Q: What does DFT (r2SCAN) give for ScNi2Sn (Fm-3m) (constrained to the ScNi2Ga lattice)?
A: The magnetic moment is 0.00 Bohr magnetons per atom.

Q: What does DFT (r2SCAN) give for zinc-blende ZnS (biaxially strained by -1.2% in the (001) plane)?
A: The strain energy per atom is 1.588 meV atom⁻¹ and the average in-plane stress (tensile positive) is -1.139 GPa.

Task: estimate the DFT (PBEsol) result for Nb2TaRu3 (P4/mmm).
Answer: lowest q = 0 optical phonon frequency ν_opt (minus sign if imaginary) -78.62 cm^-1

Task: estimate the WC result for rhodium aluminide (P63/mmc) (remark: doubtful).
Answer: Fermi-surface average of v_F 5.110 10⁵ m/s

Task: estimate the PET-MAD-S 1.6 (machine-learned potential) result for BeHgS2 (P3m1).
Answer: Hill shear modulus 29.35 GPa, polycrystalline Young's modulus (Hill) 77.00 GPa, elastic stiffness coefficient c11 93.01 GPa, elastic stiffness coefficient c12 45.40 GPa, elastic stiffness coefficient c13 44.52 GPa and elastic stiffness coefficient c33 182.8 GPa

Q: What does PET-OMAD-S (machine-learned potential) give for ReP2 (P63/mmc)?
A: The cell volume per atom is 15.2 Å3/atom.

Q: What does PET-OMAD-S (machine-learned potential) give for Ga2PAs (P3m1) (remark: without LO-TO splitting)?
A: The maximum zone-center phonon frequency (no LO-TO splitting) is 337 cm^-1.

Experimentally, Ba (Im-3m) has a longitudinal speed of sound of 2080 m/s (bcc, 293 K), a transverse speed of sound of 1160 m/s (295 K) and a Debye temperature of 110 K (approximate value).
Task: estimate the PET-OMAD-S (machine-learned potential) result for bcc barium.
Answer: speed of sound (longitudinal, polycrystalline) 1.867 km/s, shear sound speed (polycrystalline) 1.151 km/s and Debye temperature derived from elastic moduli 97.64 K

Task: estimate the PBE+D3 result for GeSiC2 (P-6m2) (-2% axial strain in the [1-100] direction).
Answer: cell volume per atom 15.4 Å3/atom

As measured, CaSi (Cmcm) has a volume of 24.22 Å³/atom (diffraction).
Task: estimate the MACE-MPA-0 (machine-learned potential) result for CrB-type calcium monosilicide (Cmcm).
Answer: cell volume per atom 23.6 Å3/atom

Experiment gives Si0.5Ge0.5 (alloy, amorphous) an optical gap of 1.43 eV (film, hydrogenated a-Si,Ge:H, about 50 at.% Ge, magnetron sputtered, Tauc plot).
Q: What does hybrid DFT (HSE06) give for SiGe (P-3m1) (+3% biaxial strain parallel to (0001), zero out-of-plane strain)?
A: The calculated band gap E_g is 0.28 eV.

Q: What does DFT (PBE) give for TaTiW2 (P4/mmm)?
A: The formation energy is 0.00 eV/atom.

In the lab, RbF (NaCl structure, Fm-3m) at ambient pressure shows a Poisson's ratio of 0.299 (polycrystal, 298 K, Voigt-Reuss-Hill average of single-crystal constants, from single-crystal elastic constants) and a Debye temperature of 216 K (298 K, from Debye-Waller factors, X-ray/neutron diffraction or Mossbauer). In the lab, RbF (rock salt, Fm-3m) at ambient pressure shows a longitudinal speed of sound of 3.416 km/s (295 K, Hill average of single-crystal constants, ultrasonic pulse) and a transverse speed of sound of 1.82 km/s (polycrystal).
Q: What does DFT (PBE) give for B1 rubidium fluoride (at 3 gigapascals)?
A: The polycrystalline Poisson's ratio ν (Hill average) is 0.324, the speed of sound (longitudinal, polycrystalline) is 3.862 km/s, the shear sound speed (polycrystalline) is 1.970 km/s and the Debye temperature derived from elastic moduli is 236.2 K.

As measured, Sn (Fd-3m) has a = 6.489 Å (alpha) and a density of 5.8 g/cm³ (α, 293 K).
Task: estimate the DFT (PBEsol) result for gray tin (tin).
Answer: lattice constant a 6.536 Å, ρ_calc 5.649 g/cm3, mean nearest-neighbour distance 2.830 Å and Sn–neighbour distance averaged over the 4 closest atoms 2.830 Å

Task: estimate the DFT (PBEsol) result for hexagonal rhenium diboride (P63/mmc).
Answer: ρ_ph(300 K) in the ab plane 12.09 μΩ cm, phonon-limited resistivity along the c axis at room temperature 2.832 μΩ cm, λ_ep 0.219 and electron MFP at room temperature 18.16 nm

Q: What does PET-OMAD-S (machine-learned potential) give for fluorite-type platinum dialuminide?
A: The lowest q = 0 optical phonon frequency ν_opt (minus sign if imaginary) is 239.3 cm^-1.